Calculated properties

Crystal	Space group	Case	Method	Result	measured
InNi3Pd3Sn	Pm, #6	(010) plane strained biaxially by +2%	DFT (r2SCAN)	unit-cell parameter a 5.600 Å; unit-cell edge length b 4.317 Å; c lattice constant 5.624 Å; calculated density 10.25 g/cm3; average nearest-neighbour interatomic distance 2.653 Å; minimum first-shell distance around In 2.700 Å	-
BrCN	Pmmn, #59	under 1.5 GPa	HSE06+D3	unit-cell parameter a 3.817 Å; unit-cell edge length b 5.649 Å; c lattice constant 5.670 Å; calculated density 2.878 g/cm3; average nearest-neighbour interatomic distance 1.362 Å; d_avg (Br site to first-shell neighbours) 1.772 Å	-
InSiTe3	P-31m	-0.5% biaxial strain in the (0001) plane	HSE06+D3	unit-cell parameter a 7.014 Å; c lattice constant 7.322 Å; calculated density 5.596 g/cm3; average nearest-neighbour interatomic distance 2.557 Å; minimum first-shell distance around Te 2.497 Å; d_max from Te to its first coordination shell 2.497 Å	-
CdCu4S4Se4Si2Zn	P1, #1	under uniaxial strain of -0.5% in the [010] direction	DFT (r2SCAN)	unit-cell parameter a 6.570 Å; unit-cell edge length b 6.598 Å; c lattice constant 7.768 Å; calculated density 4.832 g/cm3; average nearest-neighbour interatomic distance 2.257 Å; minimum first-shell distance around S 2.137 Å	-
Co2Sc3Zr2	C2/m, #12	under 8 GPa	DFT (r2SCAN)	unit-cell parameter a 10.77 Å; unit-cell edge length b 3.172 Å; c lattice constant 8.117 Å; calculated density 5.739 g/cm3; average nearest-neighbour interatomic distance 2.518 Å; minimum first-shell distance around Co 2.470 Å	-
ordered Hf3Te0.75S0.25	P1, #1	-	DFT (r2SCAN)	unit-cell parameter a 5.473 Å; unit-cell edge length b 8.301 Å; c lattice constant 8.333 Å; calculated density 12.49 g/cm3; average nearest-neighbour interatomic distance 2.786 Å; minimum first-shell distance around Hf 2.650 Å	-
tetradymite-type Sb2SeTe2	R-3m, #166	-	r2SCAN+D3(BJ)	unit-cell parameter a 4.196 Å; c lattice constant 30.31 Å; calculated density 6.227 g/cm3; average nearest-neighbour interatomic distance 2.984 Å; minimum first-shell distance around Te 2.978 Å; d_max from Te to its first coordination shell 2.978 Å	a = 4.178, c = 29.896 Å (rhombohedral tetradymite, 300 K, hexagonal setting, powder XRD)
CH4N2Se	Pmc21, #26	-	HSE06+D3	unit-cell parameter a 8.745 Å; unit-cell edge length b 5.698 Å; calculated density 2.127 g/cm3; average nearest-neighbour interatomic distance 1.160 Å; minimum first-shell distance around H 1.012 Å; d_max from H to its first coordination shell 1.017 Å	-